orthorhombic GeSiC (space group Imm2, No. 44), +3% [100] uniaxial strain
functional: PBEsol
calculated E_g: 0.00 eV

Li2In2TeSe3 (space group C2)
functional: HSE06
remark: without LO-TO splitting
maximum zone-center phonon frequency (no LO-TO splitting): 332 1/cm

trigonal ordered InP0.5As0.5 (space group P3m1, No. 156), (0001) biaxial strain, ε = -2.4%
functional: HSE06
calculated lowest direct bandgap: 0.614 eV

chalcopyrite AgGaSe2 (space group I-42d, No. 122), P = 1.5 GPa
functional: PBEsol
volume per atom: 23.7 Å³/atom
experimental value: AgGaSe2 (I-42d) at ambient pressure: volume 24.26 Å³/atom (diffraction)

rhombohedral ordered ZnSe0.4Te0.6 (space group R3m, No. 160)
functional: LAK
remark: doubtful: it includes the strain energy of another functional's geometry
enthalpy of formation: -0.69 eV atom⁻¹

CaCu2GaSi (space group I4mm)
functional: HSE06
calculated E_g: 0.00 eV

hexagonal Ni3N
functional: PET-OMat-S (machine-learned potential)
volume per atom: 9.8 Å³/atom

orthorhombic WRu3 (space group Pmm2, No. 25)
functional: PBEsol
frequency of the lowest Γ-point optical mode (negative values denote imaginary frequencies): 118.5 1/cm
e-ph coupling constant: 0.629
electron mean free path at room temperature: 5.137 nm

orthorhombic NaBiTi2O6 (space group Pmm2, No. 25)
functional: HSE06
calculated E_g: 4.52 eV
experimental value: Na0.5Bi0.5TiO3 (alloy, R3c): optical gap 3.03 eV (ceramic, UV-visible)

monoclinic W2Mo2Te5Se3 (space group Pm, No. 6)
functional: SevenNet-l3i5 (machine-learned potential)
remark: doubtful: it includes the strain energy of another functional's geometry
enthalpy of formation: -0.33 eV atom⁻¹

trigonal ScAlWO6 (space group P-31c, No. 163)
functional: r²SCAN
enthalpy of formation: -2.89 eV atom⁻¹

orthorhombic MoNb2Al9 (space group Fmmm, No. 69)
functional: PBEsol
volume per atom: 15.4 Å³/atom